{"compound": "yttrium iron garnet (Y₃Fe₅O₁₂)", "method": "revPBE+D3", "remark": "of the electrons alone, at long wavelengths", "refractive index": 3.01, "optical birefringence": 0.000, "measured": "refractive index = 2.22 (single crystal, at 1153 nm)"}
{"compound": "zircon erbium vanadate", "method": "LAK", "rigidity modulus μ of the isotropic aggregate [GPa]": 55.2, "polycrystalline Young's modulus E [GPa]": 147, "orientation-averaged Poisson's ratio": 0.336, "elastic tensor component C11 [GPa]": 266, "elastic tensor component C12 [GPa]": 60.4, "elastic tensor component C13 [GPa]": 97.0, "measured": "C11 = 256.6 GPa (Brillouin scattering), C12 = 53 GPa (Brillouin scattering), C13 = 79 GPa (Brillouin scattering)"}
{"compound": "GdAs", "space_group": "Fm-3m", "method": "AM05", "local spin moment on Gd [μ_B]": 6.93}
{"compound": "stibnite (diantimony trisulfide)", "method": "HSE06", "remark": "of the electrons alone, at long wavelengths", "refractive index": 3.00, "optical birefringence": 0.944, "measured": "refractive index = 3.308 (at 1550 nm, crystalline state, ellipsometry), size of the birefringence = 0.75 (stibnite, single crystal, at 589 nm, difference of two measured principal indices)"}
{"compound": "L12 FePd₃", "method": "PET-OMATPES (a learned potential that was trained on r²SCAN), at its own relaxed structure and not DFT's", "volume [Å^3/atom]": 14.4}
{"compound": "wurtzite gallium mononitride", "space_group": "P6₃mc", "method": "RPBE", "ε(0)": 11.2, "measured": "static permittivity = 8.9 (wurtzite, 298 K)"}
{"compound": "TlAsSe2", "space_group": "P21/c", "method": "vdW-DF2", "volume [Å^3/atom]": 33.3, "measured": "volume = 27.29 Å³/atom (293 K, diffraction)"}
{"compound": "ScNi", "space_group": "Pm-3m", "method": "LAK", "ΔH_f [eV/atom]": -0.39, "measured": "formation enthalpy = -0.4633 eV/atom (powder, direct synthesis calorimetry)"}